At the DFT (r2SCAN) level, UAsSe (I4/mmm) shows a net spin moment of 0.83 μB/atom. In the lab, UAsSe (P4/nmm) shows a saturation moment per atom of 0.43 μB (4.2 K, spontaneous moment from easy-axis magnetisation).

According to WC, tetragonal Mo₂Ag₂NiAl₃ (P4mm) has a net spin moment of 0.13 μB/atom.